When the (310) surface of WN (Pm-3m) is calculated with DFT (r2SCAN), the WF is 4.2 eV. When WN (phase not stated) is measured, the work function is 5 eV (capacitor top electrode material).
When Bi2SbTe (01-15) (R-3m, rhombohedral) is calculated with r2SCAN+rVV10, the WF is 4.4 eV.
When PtTe2 (0001) (R-3m, rhombohedral) is calculated with r2SCAN+rVV10, the WF is 4.5 eV. Measurements on PtTe2 (1T, P-3m1) find a work function of 4.65 eV (single crystal, (001) face, ultraviolet photoelectron spectroscopy).
When anti-rutile Ti2N (111) is calculated with DFT (r2SCAN), the WF is 4.2 eV.
We ran DFT (r2SCAN) on the (103) surface of Na2ZnSn4Ge (I-42d) and found that its WF is 3.8 eV.
When Ba2Ni2Cu (010) (Cmce, orthorhombic) (spin polarization neglected) is calculated with DFT (r2SCAN), the WF is 2.2 eV.
We ran DFT (r2SCAN) on the (210) surface of CoNiBe2 (Fm-3m) (no spin) and found that its WF is 4.6 eV.
We ran DFT-PBEsol on TaW2B (111) (Cmcm, orthorhombic) and found that its WF is 4.8 eV.
When CoPtSi (101) (Pnma, orthorhombic) is calculated with DFT (r2SCAN), the WF is 5.0 eV.
When Sc2BiTe (011) (Pbcm, orthorhombic) is calculated with r2SCAN+rVV10, the WF is 3.6 eV.
When HfTiO (111) (Cmmm, orthorhombic) is calculated with DFT (r2SCAN), the WF is 3.3 eV.
We ran DFT (r2SCAN) on the (100) surface of CaFeO3 (Pnma) and found that its WF is 5.8 eV.
When LiCoB4 (021) (Pbam, orthorhombic) is calculated with DFT (r2SCAN), the WF is 4.4 eV.
We ran DFT (r2SCAN) on Na4Au2O (101) (I4/mmm, tetragonal) and found that its WF is 2.5 eV.
We ran DFT (r2SCAN) on Mn3Al4Ge2 (201) (C2, monoclinic) and found that its WF is 4.3 eV.
We ran DFT (r2SCAN) on the (103) surface of BiSc4Si2O4 (I4/mmm) and found that its WF is 4.1 eV.